Simulation summary

With r2SCAN, we obtain for orthorhombic TlF (Pbcm, no. 57) an enthalpy of formation of -1.9 eV/atom. In the lab, TlF (Pbcm) shows a formation enthalpy of -324.7 kJ/mol (298 K).
With r2SCAN+U, we obtain for Fe2ScOsO8 (Cmmm, no. 65) an elastic shear modulus of 82.7 GPa and a Young's modulus E of 216 GPa.
With r2SCAN+rVV10, we obtain for Fe2S3 (Cmc21, no. 36) a magnetic moment of 0.0 μ_B/atom.
With r2SCAN+rVV10, we obtain for Hf2NbTe2 (I4/mmm, no. 139) a volume per atom of 24 Å³ per atom.
With r2SCAN, we obtain for TiVC2 (P63/mmc, no. 194) an elastic shear modulus of 154 GPa and a Young's modulus E of 391 GPa.
Calculations on RbK4AlO4 (Pmmn, no. 59) with r2SCAN yield an enthalpy of formation of -1.8 eV/atom.
Calculations on niccolite (NiAs) (double counting: fixed, kelvin: 600) with PBEsol+DMFT at 600 K with a fixed double counting, paramagnetic yield a gap in the paramagnetic DMFT spectral function of 0.0 eV, a DMFT mass enhancement of 1.2, a DMFT electronic specific heat coefficient per formula unit of 2.7 mJ/(mol K²), a DMFT long-time local moment along one axis in the paramagnetic state, maximum over sites of 0.0 Bohr magnetons and a highest DMFT-calculated instantaneous local moment along the quantization axis of 1.02 Bohr magnetons. When NiAs (niccolite, P63/mmc) is measured, the band gap is 0 eV (metallic, no gap).
With r2SCAN, we obtain for La2Mn2SiO7 (P-421m, no. 113) a theoretical bandgap of 2.9 eV.
With r2SCAN+rVV10, we obtain for Mo4As2S11 (P3) a ρ of 3.92 g/cm^3, a ΔE vs. competing phases of 36 meV per atom and an atomization energy per atom of 4.48 eV/atom.
Calculations on Mg3Pd5O12 (Immm, no. 71) with r2SCAN yield a volume per atom of 11 Å³ per atom.
With r2SCAN, we obtain for Tm2NiGe6 (Amm2, no. 38) a ρ of 8.27 g/cm^3, a ΔE vs. competing phases of 18 meV per atom and a DOS at the Fermi level of 0.22 per eV per atom.
Calculations on Lu3Zn2F13 (C2/m, no. 12) with PBE yield a volume per atom of 22 Å³ per atom.
Calculations on Np2Rh10As7 (I4/mmm, no. 139) with PBE yield a maximum on-site magnetic moment of 3.76 Bohr magnetons, a magnetization of 0.00 T, a Fermi-level spin polarization magnitude of 0.0 % and a lowest energy among non-FM spin configurations, referenced to FM of -9 meV per magnetic atom.
Calculations on Na2Mg3Cl8 (R-3m, no. 166) with PET-MAD corrected by r2SCAN+rVV10 yield a gravimetric heat of fusion L_f of 307 kJ/kg.
With r2SCAN+U+rVV10, we obtain for Na7Fe2O2Cl9 (Immm) an enthalpy of formation of -1.8 eV/atom.
With r2SCAN, we obtain for Ni2Ru3Be4P (R-3m, no. 166) a ρ of 7.84 g/cm^3, a ΔE vs. competing phases of 111 meV per atom, an atomization energy per atom of 5.05 eV/atom and a DOS at the Fermi level of 0.36 per eV per atom.
Calculations on monoclinic K2TeCl6 with HSEsol yield a volume per atom of 30 Å³ per atom. In the lab, K2TeCl6 (Fm-3m) shows a volume of 28.96 Å³/atom (diffraction).
Calculations on AgInGeSe4 (I-4, no. 82) with HSE06+D3 yield a magnetic moment of 0.0 μ_B/atom.
With PBEsol+U+V, we obtain for HgZnCrCl4 (I-4, no. 82) (element: Cr) an average Hubbard interaction ⟨U⟩ by the linear-response (LR) method of 6.45 eV, a mean extended Hubbard parameter V for metal–ligand pairs (linear response) of 0.55 eV and a d-state share of the valence band edge calculated with PBEsol+U+V of 12 %.
Calculations on NaYBeF6 (P-6) with r2SCAN yield a ρ of 3.57 g/cm^3, a ΔE vs. competing phases of 114 meV per atom and an atomization energy per atom of 5.32 eV/atom.
With r2SCAN+U, we obtain for CaCo2O4 (P21/m, no. 11) a theoretical minimum direct energy gap of 2.81 eV.
Calculations on Sc2W3Ir3 (P4/mmm, no. 123) with r2SCAN yield an enthalpy of formation of -0.5 eV/atom.
Calculations on RhSbS (P213) with G₀W₀@r2SCAN (with r2SCAN's spin-orbit coupling added) yield a theoretical lowest direct G₀W₀ quasiparticle gap including SOC of 1.72 eV and a theoretical G₀W₀+SOC gap difference E_g(direct) − E_g(fundamental) of 0.24 eV.
With r2SCAN+D4, we obtain for Li3BiSeI4 (P-3m1, no. 164) a magnetic moment of 0.0 μ_B/atom.
With r2SCAN, we obtain for VOCl2 (Imm2, no. 44) a transport spin polarization for the optimal current direction of 0.0 %, a largest altermagnetic band splitting of 0.00 eV and an average altermagnetic (AM) splitting of opposite-spin bands of 0.000 eV.
With r2SCAN+rVV10, we obtain for Na2OH6F6 (P21/c, no. 14) a magnetic moment of 0.0 μ_B/atom.
Calculations on K2MnPdBr6 (P21/c, no. 14) with r2SCAN+U+rVV10 yield a maximum on-site magnetic moment of 4.52 Bohr magnetons, a magnetization of 0.00 T and a lowest energy among non-FM spin configurations, referenced to FM of -11 meV per magnetic atom.
Calculations on Sr3LaCrTc3O12 (P1) with r2SCAN yield a magnetic moment of 0.0 μ_B/atom.
Calculations on LaY2Ir7B2 (R-3m, no. 166) with r2SCAN yield a theoretical bandgap of 0.0 eV.
With G₀W₀@r2SCAN, before the exciton, we obtain for CaAlBO4 (Pnma, no. 62) a theoretical G0W0 band gap without excitonic effects of 8.23 eV.
With r2SCAN, we obtain for EuSc2ThO6 (Pmc21) (remark: the magnetic order is undecided) a magnetic moment of 0.7 μ_B/atom.
Calculations on CsNO3 (R3m, no. 160) with r2SCAN+rVV10 yield a magnetic moment of 0.0 μ_B/atom.